Simulation summary

Q: What does DFT (r2SCAN) give for Ca2LiGe (F-43m)?
A: The density is 2.781 g/cm³, the mean nearest-neighbor separation is 3.140 angstrom, the cell parameter a is 7.252 angstrom and the avg. NN distance at the Ca site (8 neighbors) is 3.140 angstrom.

Q: What does PET-OMat-S (machine-learned potential) give for MnFePtNi9 (P3m1)?
A: The lowest zone-center optical phonon frequency (negative if imaginary) is 99.04 1/cm.

Task: estimate the DFT (PBEsol) result for GaAlNP (#156) (-3% biaxial strain in the (10-10) plane).
Answer: E(ε) − E(0) 19.24 meV/atom and average in-plane stress (tensile positive) -6.909 GPa

Q: What does DFT (PBEsol) give for MnCoNi2 (#47) (-0.8% biaxial strain in the (001) plane) (remark: not the ground state)?
A: The magnetic moment per atom is 1.32 μ_B/atom.

Q: What does HSE06@PBE give for Ba2ZnTeO6 (#225) (-1% biaxial strain in the (001) plane)?
A: The theoretical band gap is 2.40 eV.
Experiment gives unstrained Ba2ZnTeO6 (12-layer polytype, R-3m) a band gap of 3.52 eV (powder, UV-visible absorption).

Q: What does PET-MAD-S 1.6 (machine-learned potential) give for YAl4BN6 (P3m1)?
A: The V/N is 10.8 Å³/atom.

Q: What does DFT (PBE) give for ordered Nb0.5Ta0.5C (#123)?
A: The Debye temperature (elastic) is 673.8 K.

Q: What does hybrid DFT (HSE06) give for NaCoZr2F11 (#12)?
A: The magnetic moment per atom is 0.20 μ_B/atom.

Task: estimate the DFT (PBE) result for CoSb6Te2 (P-62m) (on the lattice of CoAs6Te2) (remark: doubtful).
Answer: DOS(EF) 0.747 states/eV per atom

Q: What does DFT (PBEsol) give for NaBaHfBiO6 (#216)?
A: The formation energy per atom is -2.26 eV/atom.

Task: estimate the GW (G0W0 from PBE) result for titanium(IV) oxide (TiO2) (#137).
Answer: theoretical band gap 3.88 eV
In experiments on TiO2 (phase not stated), the band gap is 3.22 eV.

Q: What does HSEsol give for HfTi3O8 (P3m1)?
A: The theoretical minimum direct band gap is 4.902 eV.

Q: What does DFT (PBEsol) give for SnPb3Se2Te2 (#12)?
A: The avg. NN distance at the Pb site (6 neighbors) is 3.129 angstrom.

Task: estimate the non-SCC DFTB (tight binding) result for alpha-quartz silicon(IV) oxide (#152) (-1.5% biaxial strain in the (0001) plane, other dimensions held) (remark: without LO-TO splitting).
Answer: maximum zone-center phonon frequency (no LO-TO splitting) 1171 1/cm
Experiment gives unstrained SiO2 (P3221) a highest zone-centre phonon of 1157 cm⁻¹ (1.5 K, infrared reflectivity fit).

Task: estimate the DFT (PBE) result for ZrNbO4 (#123).
Answer: V/N 10.8 Å³/atom

Q: What does DFT (PBEsol) give for wurtzite magnesium monosulfide (remark: without LO-TO splitting)?
A: The maximum zone-center phonon frequency (no LO-TO splitting) is 337 1/cm.
Experiment gives MgS (Fm-3m) a highest zone-centre phonon of 240 cm⁻¹ (infrared spectroscopy).